First-principles data

In6Se5S, 2D sheet
functional: rev-vdW-DF2
remark: doubtful
ionization energy: 6.2 eV

body-centered cubic thallium
functional: PET-OMat-S (machine-learned potential)
G_VRH: 3.59 GPa
VRH-averaged elastic modulus E: 10.29 GPa
elastic tensor component C11: 32.67 GPa
elastic tensor component C12: 23.07 GPa
elastic tensor component C44: 2.95 GPa
polycrystalline Poisson's ratio ν (Hill average): 0.435
observed: C11 43 GPa (at 523 K, by inelastic neutron scattering), C12 39 GPa (at 523 K, by inelastic neutron scattering), C44 12 GPa (at 523 K, by inelastic neutron scattering); Tl (P63/mmc): shear modulus 2.71 GPa, Young's modulus 8 GPa (298 K); Tl (hcp, P63/mmc): Poisson's ratio 0.454